Formula	Symmetry	Case	Functional	Remark	Result	expt.
BiHgNaSr	F-43m	biaxially strained by -1.5% in the (001) plane	HSE03	-	electron effective mass 0.18 m_e	-
MgPbSSe	R-3m	-	GGA-PBEsol	-	electron effective mass 0.30 m_e	-
Ag2SiO3 (silver metasilicate)	P212121	uniaxial [010] strain of +0.8%	r²SCANh	-	computed smallest direct gap 1.794 eV	-
CuHf4Mn	P4/mmm	-	optB86b-vdW	-	magnetic moment 0.0 μB/atom	-
BGa2N4Sc	R3m	-	HSE	-	volume 11 Å³/atom	-
Cu5NiPt4	P4/mmm	biaxially strained by +1% in the (001) plane	r²SCAN	-	lattice constant a 2.776 Å; lattice constant c 16.93 Å; density 14.72 g/cm³; mean distance to the nearest neighbour 2.573 Å; shortest distance from Cu to its first shell of neighbours 2.442 Å; longest distance from Cu to its first shell of neighbours 2.904 Å	-
VSi2 (vanadium disilicide)	I4/mmm	-	r²SCAN	-	volume 13 Å³/atom	VSi2 (P6422): volume = 12.82 Å³/atom (diffraction)
Sc2Te3	R-3c	-	MACE-MPA-0 (machine-learned potential)	-	bulk modulus 45 GPa	-
Ag7Ni	Fm-3m	-	GGA-PBEsol	-	transverse speed of sound in a polycrystal 1.943 km/s; elastic Debye temperature 259.1 K	-
Al5TiZn2	C2/m	biaxially strained by -1% in the (010) plane	GGA-PBEsol	-	volume 15 Å³/atom	-
RbIn2TiCl6	R3	+1.5% biaxial strain in the (0001) plane	HSE	doubtful: the cells may be in different spin or electronic states, so their differences needn't come from the stated change	largest spin moment on one atom 0.887 μB	-
SiGe	P3m1	-	r²SCAN	-	elastic Debye temperature 476.3 K	-
Hf2N2Se	P63/mmc	-	SevenNet-l3i5 (machine-learned potential)	-	elastic constant C44 55.36 GPa; Poisson's ratio (Hill average) 0.333; longitudinal speed of sound in a polycrystal 4.720 km/s; transverse speed of sound in a polycrystal 2.364 km/s; elastic Debye temperature 319.8 K	-
V10Cr	C2/m	-	GGA-PBEsol	-	density of states within about 0.4 eV of the Fermi level 1.516 states/eV per atom; shear modulus (Hill average) 33.56 GPa; Young's modulus (Hill average) 95.43 GPa; Poisson's ratio (Hill average) 0.422; longitudinal speed of sound in a polycrystal 6.107 km/s; transverse speed of sound in a polycrystal 2.248 km/s	-
CaV2O6 (calcium metavanadate)	P-31m	-	MACE-MPA-0 (machine-learned potential)	-	volume 12 Å³/atom	-
SnSbSe2	P21/m	-1% biaxial strain in the (001) plane	DFT-LDA	-	density of states within about 0.2 eV of the Fermi level 0.187 states/eV per atom	-
Ru4Rh2NiAl7	C2/m	at 12 GPa	r²SCAN	-	lattice constant a 12.35 Å; lattice constant b 4.120 Å; lattice constant c 8.736 Å; density 8.232 g/cm³; mean distance to the nearest neighbour 2.496 Å; shortest distance from Ru to its first shell of neighbours 2.486 Å	-
Co2Fe3	P-3m1	biaxially strained by -1.5% in the (0001) plane	PET-OMat-S (machine-learned potential)	-	volume 13 Å³/atom	-
NbO6VZn	Cm	uniaxial [100] strain of -2%	r²SCAN	-	hole mass (harmonic mean over directions) 1.454 m_e; energy relative to the unstrained cell 2.068 meV/atom; uniaxial stress, positive in tension -2.650 GPa	-
HLaO	F-43m	-	HSE	-	electron effective mass 0.75 m_e	-
SbNSe	P21/c	-1% biaxial strain in the (001) plane	optB88-vdW	-	hole mass (harmonic mean over directions) 0.270 m_e	-
Co2HfSi2	I4/mmm	-	PET-OMat-S (machine-learned potential)	-	volume 13 Å³/atom	-
ordered InP0.2Sb0.8	I-4	under 3 GPa pressure	PET-OMAD-S (machine-learned potential)	-	elastic constant C44 28.27 GPa; Poisson's ratio (Hill average) 0.345; longitudinal speed of sound in a polycrystal 3.817 km/s; transverse speed of sound in a polycrystal 1.855 km/s; elastic Debye temperature 198.4 K	-
ordered MgS0.2Se0.2Te0.6	R3m	uniaxial [1-100] strain of +1.2%	r²SCAN	-	volume 30 Å³/atom	-
BiInPd2Zr2	I-42d	-	DD-r²SCANH	-	computed band gap 0.6 eV	-
BrF3Ta	C2/m	-	SevenNet-0+D3(BJ) (machine-learned potential)	doubtful: it relaxed to a cell whose proportions differ from the given one's by over 8%	shear modulus (Hill average) 7.32 GPa; Young's modulus (Hill average) 19.48 GPa; Poisson's ratio (Hill average) 0.330	-
Cl2FSn	I4/mmm	-	r²SCAN	-	electron effective mass 0.30 m_e	-
ordered MoSSe0.5Te0.5	-	atomically thin sheet, biaxially strained in plane by +0.8%	G0W0+BSE	-	binding energy of the lowest direct exciton 0.479 eV; energy of the lowest bright exciton 1.721 eV	-
BaPd2Sb2	I4/mmm	uniaxial [100] strain of +2.4%	HSEsol	-	computed band gap 0.0 eV	-
CuN2Zr	P3m1	-	GGA-PBEsol	-	volume 12 Å³/atom	-
CrPt4CoP	P4/mmm	-	r²SCAN	-	magnetic moment 0.8 μB/atom	-
NiSi (nickel monosilicide)	C2/m	same cell size and shape as NiGe	HISS	-	computed band gap 0.0 eV	unstrained NiSi (Pnma): band gap = 0 eV (a metal, no gap)